First-principles data

[r²SCAN] CaCu5-type LaCo5 in P6/mmm: absolute DOS spin polarization at EF = 64 %
[r²SCAN+U] Cs8TaMo3O16 in P-1: mass density = 4.50 g/cc, formation energy with respect to competing phases = 62 meV/atom
[r²SCAN] SnGe3O6 in R3: mass density = 4.93 g/cc, formation energy with respect to competing phases = 38 meV/atom, E_coh = 4.81 eV atom⁻¹
[r²SCAN] Sc3Sn in P63/mmc: mean atomic volume = 22.8 Å³ per atom
[HSE] La6MgAl3AsSe13 in P3: calculated band gap = 2.43 eV
[r²SCAN] W3Ge in P4/nmm, (001) face: r2SCAN energy change on adsorption of H2O without dissociation = -0.15 eV
[r²SCAN] Ba2Sr4NiCoFeMo3O18 in P3: largest atom-resolved magnetic moment = 3.73 Bohr magnetons, magnetization = 0.16 T, absolute DOS spin polarization at EF = 100 %, min(E_non-FM) − EFM = -20 meV per magnetic atom
[HSE] Sr3P2H4 in R-3m: calculated minimum direct energy gap = 2.53 eV, calculated band-gap energy (incl. SOC) = 2.07 eV
[r²SCAN] Sc3GeSe2 in Immm, (001) face: work function Φ = 2.94 eV
[r²SCAN] ScNiSi in Pnma: shear modulus = 79 GPa, E = 200 GPa
[r²SCANh] KNa11BiNb3O16 in Cm: calculated minimum direct energy gap = 3.74 eV, mass density = 4.26 g/cc, formation energy with respect to competing phases = 26 meV/atom
[r²SCAN+rVV10] Rh2IrS4 in C2/m: shear modulus = 86 GPa, E = 222 GPa
[r²SCAN] WNi6Ge in P4/mmm: mean atomic volume = 11.4 Å³ per atom
[RPBE] Pd3S2 in R32, (11-23) face: surface energy σ = 0.39 J/m²
[vdW-DF-cx] BiS2 in Cmc21: formation enthalpy = -0.34 eV atom⁻¹
[r²SCAN] LuHf2Re6 in R-3m, (10-11) face: surface energy σ = 2.90 J/m²
[r²SCAN] Mo3GaSi5 in C2: mass density = 6.76 g/cc, formation energy with respect to competing phases = 20 meV/atom, E_coh = 5.18 eV atom⁻¹, D(EF) = 0.28 per eV per atom
[r²SCAN] Co28Ni in I-43m: shear modulus = 70 GPa, E = 189 GPa
[r²SCAN] Au2Ti4N3 in R-3m: calculated band gap = 0.00 eV
[NEVPT2] ringwoodite (dimagnesium silicate): position of the ³T_2(³F) band of Ni²⁺ = 1.21 eV, d–d excitation energy to the ³T_1(F) state of nickel(II) = 2.03 eV, ligand-field excitation energy to the ³T_1(P) state of nickel(II) = 3.60 eV
[r²SCAN] ilmenite sodium metaantimonate, NSP calculation: mean atomic volume = 12.9 Å³ per atom [lab value: NaSbO3 (R-3): volume = 12.92 Å³/atom (diffraction)]
[r²SCAN] HfTaB2C in R3m: shear modulus = 210 GPa, E = 505 GPa
[r²SCAN] Mo6ZnP in Pm-3, (110) surface: surface energy σ = 2.57 J/m²
[G0W0 with spin-orbit coupling] Sr3GeN3 in R-3: calculated band gap = 0.94 eV
[r²SCAN] BaCu2GeSe2S2 in P3121, elements: metals: formation energy E_f of the most favorable swap defect between two different elements = 1.81 eV
[HSEsol] PtMo2O8 in Pnnm: calculated minimum direct energy gap = 3.65 eV, mass density = 4.88 g/cc, formation energy with respect to competing phases = 67 meV/atom
[r²SCAN] Ti2BiO in Cmmm: formation enthalpy = -1.42 eV atom⁻¹
[r²SCAN] CaN9 in P-1: mass density = 1.54 g/cc, formation energy with respect to competing phases = 53 meV/atom, E_coh = 4.67 eV atom⁻¹, D(EF) = 0.43 per eV per atom
[HSE] kyanite-type Al2GeO5 in P-1: calculated minimum direct energy gap = 6.06 eV, calculated band-gap energy (incl. SOC) = 5.99 eV
[r²SCAN] Fe4Pd4B in I4/mmm, (101) face: work function Φ = 4.68 eV
[r²SCAN+U] Cu5AuGe5BO18 in P1: largest atom-resolved magnetic moment = 0.70 Bohr magnetons, magnetization = 0.00 T, min(E_non-FM) − EFM = -23 meV per magnetic atom
[r²SCAN] NbMnCo2 in Fm-3m: largest atom-resolved magnetic moment = 3.58 Bohr magnetons, magnetization = 1.33 T, absolute DOS spin polarization at EF = 87 %, min(E_non-FM) − EFM = 100 meV per magnetic atom